Calculated properties

| Crystal | Symmetry | Case | Method | Remark | Result | experiment |
|---|---|---|---|---|---|---|
| (11-20) NaLaOSe surface | R3m | 16.0 Å thin film | PBE+D3 | - | ionization potential (IP) 3.59 eV | - |
| TiCrB4 | P6/mmm | Hf at the Ti position, on 1 of 4 sublattice sites | GGA-PBEsol | - | substitution energy 0.53 eV | - |
| ilmenite (TiFeO3) | - | - | r²SCAN | - | maximum spin magnetic moment on a single atom 3.507 μ_B | ordered moment 4 μB (ilmenite, for Fe) |
| (010) SiSn surface | Amm2 | d_slab = 6.4 Å, hydrogen termination | r2SCAN+D3(BJ) | - | computed minimum direct band gap 0.552 eV | - |
| PtCuSn2 | Pnnm | - | PET-OMat-S (machine-learned potential) | - | Voigt–Reuss–Hill shear modulus 34.52 GPa; E_VRH 93.55 GPa | - |
| Si2GeC | P-4m2 | - | r²SCAN | - | D(E) averaged from about 0.4 eV below to about 0.4 eV above E_F 0.155 states/eV per atom | - |
| (11-20) WC-type NbN surface | P-6m2 | 10.3 Å thin film | GGA-PBE | - | D(E) averaged from about 0.2 eV below to about 0.2 eV above E_F 0.477 states/eV per atom | - |
| (110) rock-salt BaS surface | - | 9.1 Å thin film | r²SCAN | - | EA 1.54 eV | BaS (cubic, Fm-3m): electron affinity 0.84 eV (800 K) |
| cubic Laves phase ScIr2 | - | Zr at the Sc position, on 1 of 8 sublattice sites | PET-OMAD-S (machine-learned potential) | - | substitution energy 0.07 eV | - |
| rhombohedral MoS2 | - | ultrathin sheet, 1 ML | GGA-PBEsol | - | ionization potential (IP) 5.99 eV | MoS2 (2H monolayer, P63/mmc): ionisation energy 6.02 eV (monolayer, UPS) |
| W2Se3Te | P3m1 | Sb substituting for Te, 1 in 4 | PBE+D3(BJ) | doubtful: the moment doesn't fit the electron count, so bands are partly filled on this k-mesh | total spin moment m_s of the cell 0.619 μ_B; maximum spin magnetic moment on a single atom 0.071 μ_B | - |
| RhIrO4 | Cmmm | - | GGA-PBE | - | unit-cell parameter a 6.387 Å; b lattice parameter 6.447 Å; unit cell dimension c 3.151 Å; ρ 9.191 g/cm3; mean nearest-neighbour distance 1.972 Å; minimum distance between any two atoms 1.951 Å | - |
| SnGe | Pmma | - | GFN1-xTB (tight binding) | - | mean atomic volume 28.3 Å3/atom | - |
| MoCoSi | F-43m | - | PET-OMat-S (machine-learned potential) | - | bulk modulus 177 GPa | - |
| (11-20) Al2BAs3 surface | P3m1 | 3.8 Å thin film | GGA-PBEsol | - | EA 4.00 eV | - |
| CdZnSeTe | P1 | Ga at the Zn position (next to 1 Se and 3 Te), on 1 of 6 sublattice sites | GGA-PBE | - | computed ε(lowest unoccupied) − ε(highest occupied) 0.000 eV | - |
| La2O2Se | P-3m1 | Hf at the La position, on 1 of 12 sublattice sites | PET-OMat-S (machine-learned potential) | - | substitution energy 1.71 eV | - |
| CaZnF4 | C2/c | neutral Cu in an interstitial position, 24 atoms/cell | r²SCAN | - | total spin moment m_s of the cell 1 μ_B; maximum spin magnetic moment on a single atom 0.212 μ_B | - |
| Ba2CaPbO | P4/mmm | - | GGA-PBE | doubtful: the cell and its end members may not have kept one structure | energy relative to the composition-weighted average of Ba3PbO and Ca3PbO in their Pm-3m forms 61.81 meV/atom | - |
| (11-20) Ga2AlAs2Sb surface | P3m1 | 8.3 Å thin film | GGA-PBE | - | mean nearest-neighbour distance 2.510 Å; slab thickness d between the centres of the outermost atoms 7.271 Å; minimum distance between any two atoms 2.469 Å | - |
| (110) CsCl-type HfRu surface | - | 6.8 Å thin film | GGA-PBE | - | electron work function 4.39 eV | - |
| (11-20) 2H-SiC surface | - | d_slab = 9.2 Å, hydrogen termination | r²SCAN | - | EA 2.01 eV | - |
| Ti2ZrS6 | P-3m1 | V substituting for Zr, 1 in 4 | PBE+D3(BJ) | doubtful | total spin moment m_s of the cell 0.320 μ_B; maximum spin magnetic moment on a single atom 0.475 μ_B | - |
| HfTaC2 | P4/mmm | - | GGA-PBEsol | - | bulk modulus 301 GPa | - |